crystal; space group; system; theory; remark; result; observed
tetragonal TlInTe2; I4/mcm; -; HSE06; -; average volume per atom 34.0 Å³/atom; volume 32.38 Å³/atom (diffraction)
orthorhombic PdSe2; #61; on the r2SCAN structure; G₀W₀@r2SCAN; -; calculated minimum direct energy gap 1.42 eV; -
monoclinic GdNO5H2; #4; -; HSEsol; in its own antiferromagnetic order; magnetic moment 0.00 μB per atom; -
monoclinic NaH3Se2O6; #14; -; r2SCAN0; -; calculated minimum direct energy gap 7.17 eV; optical gap 4.9 eV (single crystal, 298 K, approximate value, optical absorption edge)
orthorhombic Ba4B11O20F; #36; -; LDA; -; ΔHf -3.01 eV/atom; -
K2AgIn3Se6; C2/c; -; optB86b-vdW; -; calculated bandgap 1.04 eV; -
PbCrO4; P21/c; -; RPBE, Reuss's bound, as under hydrostatic pressure; it relaxed far from the starting structure; bulk modulus K 16 GPa; bulk modulus 57 GPa (powder, 295 K, X-ray diffraction in a diamond cell)
GaAs; -; -; BEEF-vdW; -; zone-centre transverse optical phonon frequency 246 1/cm; zone-centre TO phonon 269 cm⁻¹ (zincblende, 300 K, high-resistivity, oscillator fit to infrared data)
B20 CoSi; -; -; rev-vdW-DF2; -; a-axis lattice constant 4.419 Å; a = 4.447 Å (FeSi type (B20), X-ray diffraction)
kagome metal Bi5Ti3Cs; -; -; PBE0; -; magnetic moment 0.00 μB per atom; -
rutile FeF2; #136; -; BEEF-vdW; -; "isotropic shear modulus 31.6 GPa; isotropic Young's modulus 84.7 GPa; polycrystalline Poisson's ratio ν 0.339; c11 108 GPa; c12 78.0 GPa; c13 70.5 GPa"; C11 126.5 GPa (1.5 K), C12 98.7 GPa (at 1.5 K), C13 93.04 GPa (1.5 K)
orthorhombic PtCe; #63; -; revPBE+D3; -; spin moment per Ce atom 0.42 μB; -
orthorhombic Bi2PbS4; #62; -; r2SCAN+D4; -; "isotropic shear modulus 20.3 GPa; isotropic Young's modulus 49.1 GPa; polycrystalline Poisson's ratio ν 0.211; c11 31.6 GPa; c12 23.8 GPa; c13 -2.7 GPa"; -
orthorhombic CeSi; #62; -; vdW-DF-cx; -; average volume per atom 22.7 Å³/atom; volume 24.42 Å³/atom (diffraction)
monoclinic V2Ba2Te2O11; #11; on the r2SCAN structure; B3LYP; -; calculated minimum direct energy gap 4.95 eV; -
ThSi2-type USi2; -; -; HSE06+D3; -; average volume per atom 17.9 Å³/atom; volume 18.14 Å³/atom (diffraction)
cubic perovskite SnCsCl3; -; on the r2SCAN+rVV10 structure; PBE0; -; calculated bandgap 1.62 eV; band gap 2.83 eV (cubic perovskite, powder, 300 K, UV-visible diffuse reflectance)
tetragonal LuLiF4; #88; -; AM05; -; "a-axis lattice constant 5.158 Å; c-axis lattice parameter 10.542 Å"; a = 5.13, c = 10.55 Å
fluorite-type YH2; -; -; BEEF-vdW, with its ensemble's spread; -; ΔHf -0.66 eV/atom; formation enthalpy -225 kJ/mol
triclinic InHg7S6Cl5; #2; -; HSE06; -; calculated minimum direct energy gap 2.57 eV; -
monoclinic MoF5; #12; -; optB86b-vdW; -; calculated bandgap 0.25 eV; -
LuAg2; I4/mmm; -; rVV10; -; "a-axis lattice constant 3.685 Å; c-axis lattice parameter 9.231 Å"; a = 3.628, c = 9.113 Å (MoSi2 type)
orthorhombic ZnGdCsTe3; #63; -; optB88-vdW; -; spin moment per Gd atom 6.89 μB; -
orthorhombic LaInO3; Pnma; -; optB86b-vdW; -; "a-axis lattice constant 5.974 Å; unit cell dimension b 8.255 Å; c-axis lattice parameter 5.731 Å"; a = 5.722 Å (orthorhombic perovskite, a, setting, on the paper's own axes)
gaspéite (NiCO3); -; -; r2SCAN0; in its own antiferromagnetic order; magnetic moment 0.00 μB per atom; -
cubic SrN2O6; #205; -; r2SCAN+D3; -; "c33 51.1 GPa; c44 20.8 GPa; c66 20.8 GPa"; C44 15.9 GPa (cubic, single crystal, 293 K)
alpha-Cs3Sb2Cl9; P321; -; vdW-DF2; -; calculated bandgap 2.50 eV; optical gap 2.96 eV (powder, diffuse reflectance)
monoclinic LuCd4O10B3; #8; -; RPBE; -; "a-axis lattice constant 8.110 Å; unit cell dimension b 16.128 Å; c-axis lattice parameter 3.536 Å; unit cell parameter beta 100.47 °"; -
hcp Ru; P63/mmc; -; RPBE; -; "a-axis lattice constant 2.735 Å; c-axis lattice parameter 4.311 Å"; a = 2.706, c = 4.282 Å (close-packed hexagonal)
wurtzite ZnO; P63mc; -; LAK; -; bulk modulus K 148 GPa; bulk modulus 139.4 GPa (zincite, polycrystal, 298 K, adiabatic, 99% dense, ultrasonic interferometry)
triclinic K2Mn(SO4)2·2H2O; #2; -; MS2; -; ΔHf -1.51 eV/atom; K2Mn(SO4)2(H2O)2 (phase not stated): formation enthalpy -743.7 kcal/mol (298 K)
CdTe; -; -; BEEF-vdW; -; "isotropic shear modulus 12.2 GPa; isotropic Young's modulus 32.5 GPa; polycrystalline Poisson's ratio ν 0.332; c11 42.2 GPa; c12 27.1 GPa; c13 27.1 GPa"; shear modulus 14 GPa (polycrystal, 298 K), Young's modulus 37 GPa (zincblende), Poisson's ratio 0.4, C11 53.3 GPa (cubic, single crystal, 300 K, ultrasonic or resonance frequency), C12 37.4 GPa (zinc blende, 298 K)